Calculated properties

DFT (PBEsol) gives PbSi3C4 [P3m1] a calculated bandgap of 0.41 eV.
HSE06 hybrid DFT predicts that orthorhombic TiSi2O6 [No. 21] (biaxially strained by +3% in the (001) plane) has a calculated bandgap of 5.69 eV.
optB88-vdW gives monoclinic Nb2O5 (niobium pentoxide) [No. 11] (+2.4% uniaxial strain parallel to [100]) a directionally averaged hole effective mass (harmonic mean) of 2.325 m0.
RPBE predicts that hexagonal CaFCl [No. 194] (biaxially strained by +2% in the (11-20) plane) has an average high-frequency dielectric constant of 2.845 and a long-wavelength index of refraction (isotropic average) of 1.687. Experiment gives unstrained CaFCl (phase not stated) a refractive index of 1.635 (at 589 nm, least principal value).
HSEsol gives monoclinic MnLi2O2F [No. 9] (biaxially strained by +2% in the (001) plane) a calculated bandgap of 1.93 eV.
PBE+D3(BJ) predicts that wurtzite cadmium selenide [No. 186] (under biaxial strain of +1.6% in the (11-20) plane, other dimensions fixed) (remark: without LO-TO splitting) has an ω_max(Γ) of 175 cm-1.
GW (G0W0 from PBE) gives 3R-molybdenum ditelluride [No. 160] a calculated lowest direct band-gap energy E_dir of 1.336 eV. In experiments on MoTe2 (P63/mmc), the smallest direct gap is 1.06 eV (spectroscopic ellipsometry).
r2SCAN meta-GGA gives trigonal Zn2Cd2S3Se [No. 156] a volume per atom of 23.2 Å³/atom.
DFT (PBE) predicts that a sheet of W2S3Se (remark: doubtful) has an IP of 5.34 eV.
MACE-MPA-0 (machine-learned potential) gives breathing pyrochlore Cr4InCuS8 a lowest zone-center optical phonon frequency (negative if imaginary) of 96.40 cm-1.
DFT (PBE) predicts that monoclinic SnGa4O8 [No. 12] has a conduction-band effective mass of 0.24 m0.
r2SCAN meta-GGA predicts that tetragonal Ba2FeNbO6 (barium iron niobate) [No. 123] (+2.4% uniaxial strain parallel to [001]) (remark: not the ground state) has an electronic density of states near the Fermi level (within about 0.2 eV) of 0.160 states/eV per atom, a spin polarisation of the electronic states near the Fermi level of -61.14 %, a maximum spin magnetic moment on a single atom of 3.781 μ_B, an elastic strain energy of 3.671 meV atom⁻¹ and a stress along the uniaxial loading direction (positive for tension) of 3.504 GPa.
PBE+U gives hexagonal EuSrP2 [No. 189] a magnetic moment per atom of 1.75 Bohr magnetons per atom.
r2SCAN meta-GGA predicts that monoclinic Al3Ga3As5Sb [No. 8] (biaxially strained by -1% in the (001) plane) has a largest Sb–ligand distance in the first coordination shell of 2.594 Å and a (001) out-of-plane strain of 0.474 %.
PET-MAD-S 1.6 (machine-learned potential) predicts that tetragonal Mg2RbAsS [No. 119] has a lowest zone-center optical phonon frequency (negative if imaginary) of 45.16 cm-1.
Stillinger-Weber (force field) gives trigonal ZnCdSSe [No. 156] a volume per atom of 23.6 Å³/atom.